DFT results

1. tetragonal Sn3Pt4SrBa2 [No. 115]: r2SCAN Ba 5d projected DOS at the Fermi level (states/eV per Ba atom) 0.55, Sr 4d projected DOS at the Fermi level (states/eV per Sr atom) 0.33, Pt 5d projected DOS at the Fermi level (states/eV per Pt atom) 0.29, Sn 5s projected DOS at the Fermi level (states/eV per Sn atom) 0.047, Sn 5p projected DOS at the Fermi level (states/eV per Sn atom) 0.63
2. C18H10F6 [P-1]: r²SCAN+rVV10 electron effective mass me* at 18° to [1−1−1] 0.23 m_0, electron effective mass at 15° from the b axis 4.3 m_0, electron effective mass me* at 8° to [101] 26 m_0
3. orthorhombic Pt2EuCeGe4 [No. 38]: r2SCAN resistivity–mean free path product along the worst axis 44.4 ×10⁻¹⁶ Ω m²
4. triclinic C42H30N2O2 [No. 2]: r²SCAN+rVV10 mean C Bader volume 11.0 Å3, mean H Bader volume 6.0 Å3, mean O Bader volume 15.1 Å3, mean N Bader volume 12.4 Å3
5. hcp Au [P63/mmc]: r2SCAN volume per atom 18 Å3/atom [expt.: volume 17.77 Å³/atom (diffraction)]
6. orthorhombic ZrScCuS4 [No. 74]: r2SCAN bulk modulus 85 GPa
7. Lu2NiMnO6 [P21/c]: r²SCAN+U bulk/shear modulus ratio 2.11, longitudinal wave speed cL 6.10 km s⁻¹, transverse wave speed cT 3.29 km s⁻¹, mean sound velocity vm 3.67 km s⁻¹, Debye temperature TD 499 K, κL,min 1.5 W m-1 K-1
8. triclinic Al3Ca2Sr7O12F3 [No. 1]: r2SCAN electron band mass 0.44 m_0
9. monoclinic ordered Cs0.25K0.25Na0.5I [No. 10]: r²SCAN+rVV10 formation energy relative to the convex hull 42 meV/atom, cohesive energy 2.79 eV atom⁻¹, ρ_calc 3.70 g/cc, ΔHf (incl. SOC) -1.554 eV atom⁻¹
10. Ir5CuZn6 [Cmmm]: r2SCAN volume per atom 13 Å3/atom
11. Fr5CuO2Te [P4/mmm]: r²SCAN+rVV10 splitting of the top two valence bands 0.00 eV
12. monoclinic Ga3Rh2Sc2Ge [No. 8]: r2SCAN plasma frequency 4.41 eV, Fermi-surface rms average of vF 5.10 ×10⁵ m/s, λ × ρ0 13.5 ×10⁻¹⁶ Ω m², minimum plasma energy ħω_p 3.66 eV, largest principal value of ωp 5.08 eV, resistivity scaling figure of merit ρλ for the best axis 9.96 ×10⁻¹⁶ Ω m²